First-principles data

GGA-PBE run on W3MoGeSi7 (I4mm), -1.5% biaxial strain in the (110) plane finished: volume = 13.5 Å³ per atom
GGA-PBE run on W2InCuO8 (No. 15) finished: calculated smallest direct gap = 0.739 eV
PW91 run on rock-salt hafnium mononitride finished: elastic constant C44 = 120.9 GPa, Poisson's ratio (Hill average) = 0.259, longitudinal speed of sound in a polycrystal = 5.974 km/s, transverse speed of sound in a polycrystal = 3.408 km/s, elastic Debye temperature = 495.3 K; vs observed: C44 = 150 GPa (rock salt), Poisson's ratio = 0.28 (sound velocity), Debye temperature = 291 K (NaCl type, 298 K, diffraction, X-ray Debye-Waller factors)
r²SCAN+rVV10 run on TiZrHfSe6 (No. 156) (remark: doubtful: it includes the strain energy of another functional's geometry) finished: formation energy = -1.09 eV per atom
PET-OMAD-S (machine-learned potential) run on CdZnO2 (P3m1), -2.25% biaxial strain in the (0001) plane, other dimensions held finished: lowest optical phonon at the zone centre (negative if imaginary) = 53.78 cm⁻¹
GFN1-xTB (tight binding) run on ZrSi7C8 (No. 160) finished: electron effective mass = 5.83 electron masses
r²SCAN+D4 run on Hg2MgS2Se (No. 156), at 2 GPa finished: calculated smallest direct gap = 0.285 eV
PET-OMAD-S (machine-learned potential) run on Cs6OBr4 (No. 167), under biaxial strain of +1.6% in the (0001) plane, other dimensions fixed finished: energy relative to the unstrained cell = 1.554 meV/atom, mean in-plane stress, positive in tension = 0.356 GPa
LAK run on LiCaAlP2 (Pmmm) (remark: doubtful) finished: density of states within about 0.2 eV of the Fermi level = 0.415 states/eV per atom
GGA-PBEsol run on HfPbIn2O4 (No. 164) finished: formation energy = -1.60 eV per atom
GGA-PBEsol run on SnSi11 (No. 8), at the lattice parameters of GeSi11 finished: calculated band gap = 0.00 eV
MACE-MPA-0 (machine-learned potential) run on PtCuMo6 (No. 200) finished: lowest optical phonon at the zone centre (negative if imaginary) = 58.47 cm⁻¹
PET-OMAD-S (machine-learned potential) run on Cu2Sc (No. 139), at 5 GPa finished: lowest optical phonon at the zone centre (negative if imaginary) = 178.5 cm⁻¹
PBE0@PBE run on lithium metathioborate (No. 156) finished: calculated band gap = 2.39 eV
GGA-PBE run on Nb2TaN3 (No. 12), at 5 GPa finished: density of states within about 0.4 eV of the Fermi level = 0.405 states/eV per atom
PET-OMAD-S+D3(BJ) (machine-learned potential) run on wurtzite indium(III) arsenide finished: elastic constant C44 = 20.88 GPa, Poisson's ratio (Hill average) = 0.321, Vickers hardness (empirical estimate) = 3.598 GPa, longitudinal speed of sound in a polycrystal = 3.960 km/s, transverse speed of sound in a polycrystal = 2.035 km/s, elastic Debye temperature = 225.1 K; vs observed: InAs (F-43m): Poisson's ratio = 0.282 (isotropic average of measured elastic constants), Knoop hardness = 390 kgf/mm², or 3.82 GPa, longitudinal speed of sound = 4.2 km/s, transverse speed of sound = 2.35 km/s; InAs (sphalerite, F-43m): Debye temperature = 249 K
GGA-PBEsol run on cesium hexafluoroniobate(V) (No. 148) finished: calculated band gap = 5.59 eV
rev-vdW-DF2 run on Ga2InBN4 (No. 156), at 12 GPa finished: calculated band gap = 1.09 eV
TASK run on ZnBeSe2 (No. 160) finished: calculated band gap = 3.71 eV
rev-vdW-DF2 run on lead monoxide (No. 31), +1.6% biaxial strain parallel to (010) finished: volume = 19.5 Å³ per atom; vs observed: unstrained PbO (P4/nmm): volume = 19.65 Å³/atom (30 K, diffraction)
GGA-PBEsol run on Ru2SnPb3O9 (No. 123) finished: density = 9.506 g/cm³, mean distance to the nearest neighbour = 2.132 Å, lattice constant a = 3.987 Å, lattice constant c = 11.94 Å, mean distance from the Ru site to its 6 nearest neighbours = 1.977 Å
PET-OMAD-S (machine-learned potential) run on Si8C7Ge (No. 6), uniaxial [010] strain of -0.75% finished: volume = 11.3 Å³ per atom
MACE-MPA-0 (machine-learned potential) run on Al3SbAs2 (P3m1) finished: formation energy = -0.35 eV per atom
GGA-PBEsol run on BiPbMnSr (No. 139) (remark: not the ground state) finished: formation energy = -0.13 eV per atom